1. Cs2NaI3 (P-3m1): RPBE+D3 (remark: without LO-TO splitting) highest Γ-point phonon frequency 127 1/cm
2. ilmenite zinc metastannate, biaxially strained by +3% in the (0001) plane: DFT (PBEsol) (remark: without LO-TO splitting) highest Γ-point phonon frequency 572 1/cm
3. rock salt silver fluoride (Fm-3m): DFT (PBEsol) (remark: without LO-TO splitting) highest Γ-point phonon frequency 193 1/cm; vs experimental value: zone-centre TO phonon = 5.1 THz (NaCl structure)
4. Ca3GeO (Pm-3m), keeping the Ca3PbO lattice: PET-MAD-S 1.6 (machine-learned potential) (remark: without LO-TO splitting) highest Γ-point phonon frequency 285 1/cm
5. PbZrO3 (lead zirconate) (Amm2), -1.5% [010] uniaxial strain: PET-OMat-S (machine-learned potential) (remark: without LO-TO splitting) highest Γ-point phonon frequency 547 1/cm
6. AgCrTe2 (R3m), biaxially strained by +1% in the (0001) plane: DFT (PBE) (remark: without LO-TO splitting) highest Γ-point phonon frequency 214 1/cm
7. Ir3PdGeSi3 (Pm): PET-OMat-S (machine-learned potential) (remark: without LO-TO splitting) highest Γ-point phonon frequency 396 1/cm
8. Ni2InSb (P21): MACE-MPA-0 (machine-learned potential) (remark: doubtful: it relaxed to a cell whose proportions differ from the given one's by over 8%; without LO-TO splitting) highest Γ-point phonon frequency 194 1/cm
9. B2 YZn (Pm-3m): r2SCAN meta-GGA (remark: without LO-TO splitting) highest Γ-point phonon frequency 149 1/cm
10. Cu3SiTe (Pmmm): PET-OMAD-S (machine-learned potential) (remark: without LO-TO splitting) highest Γ-point phonon frequency 350 1/cm
11. TaNbN (P3m1): PET-OMAD-S (machine-learned potential) (remark: without LO-TO splitting) highest Γ-point phonon frequency 570 1/cm
12. Co2NiPt3 (P-3m1): PET-OMat-S (machine-learned potential) (remark: without LO-TO splitting) highest Γ-point phonon frequency 211 1/cm
13. MgCdZnO3 (P3m1), +3% uniaxial strain along [0001]: DFT (PBE) (remark: without LO-TO splitting) highest Γ-point phonon frequency 549 1/cm
14. CsGeI2Br (Pmmm): DFT (PBE) (remark: without LO-TO splitting) highest Γ-point phonon frequency 128 1/cm
15. TiPtZn2 (Fm-3m): DFT (PBE) (remark: without LO-TO splitting) highest Γ-point phonon frequency 246 1/cm
16. InGaAlSb3 (Imm2): PET-OMat-S (machine-learned potential) (remark: without LO-TO splitting) highest Γ-point phonon frequency 306 1/cm
17. Na2AgI3 (P-3m1), biaxially strained by +1.6% in the (0001) plane: r2SCAN meta-GGA (remark: without LO-TO splitting) highest Γ-point phonon frequency 171 1/cm
18. tetragonal AgI (P4/nmm): PBE+D3(BJ) (remark: without LO-TO splitting) highest Γ-point phonon frequency 122 1/cm; vs experimental value: AgI (P63mc): highest zone-centre phonon = 112 cm⁻¹ (nanostructure, Raman scattering)
19. WC-type molybdenum phosphide, biaxially strained by +1.2% in the (0001) plane: DFT (PBEsol) (remark: without LO-TO splitting) highest Γ-point phonon frequency 405 1/cm; vs experimental value: unstrained MoP (P-6m2): highest zone-centre phonon = 409 cm⁻¹ (single crystal, Raman at room temperature)
20. GaBAsP (R3m), +0.75% [1-100] uniaxial strain: DFT-LDA (remark: without LO-TO splitting) highest Γ-point phonon frequency 726 1/cm
21. In4GaAs2Bi3 (I-4m2): DFT (PBE) (remark: doubtful: differences from other cells or methods may come from unequal k-meshes, smearings or other settings; without LO-TO splitting) highest Γ-point phonon frequency 193 1/cm
22. Al2PAs (R3m), +1% biaxial strain in the (0001) plane: DFT (PBEsol) (remark: without LO-TO splitting) highest Γ-point phonon frequency 413 1/cm
23. PtMg2 (Fm-3m): DFT (PBEsol) (remark: without LO-TO splitting) highest Γ-point phonon frequency 291 1/cm
24. Ag2CaO2 (C2/c): MACE-MPA-0 (machine-learned potential) (remark: without LO-TO splitting) highest Γ-point phonon frequency 494 1/cm